DFT results

At the r2SCAN meta-GGA level, wurtzite InP shows a lattice parameter along the a axis of 4.168 Å, a c lattice constant of 6.842 Å, a D_calc of 4.704 g cm⁻³, a ⟨dNN⟩ of 2.555 Å and a smallest interatomic separation of 2.555 Å. In the lab, InP (P63mc) shows a = 4.142, c = 6.801 Å (nanostructure, X-ray diffraction). In the lab, InP (zincblende, F-43m) shows a density of 4.8 g/cm³.
At the DFT (PBE) level, CoNiAl2 (P4/mmm) shows a lattice parameter along the a axis of 2.895 Å, a c lattice constant of 5.703 Å, a D_calc of 5.961 g cm⁻³, a ⟨dNN⟩ of 2.488 Å and a smallest interatomic separation of 2.480 Å.